Computed values

r2SCAN-L gives Cu2CdGeTe4 (I-42m) a volume per atom of 29 Å3/atom.

Experiment gives unstrained Na3Sb (P63/mmc) a volume of 29.48 Å³/atom (diffraction). HSE06 predicts that cubic Na3Sb (Fm-3m) (under uniaxial strain of -0.5% in the [001] direction) has a volume per atom of 26 Å3/atom.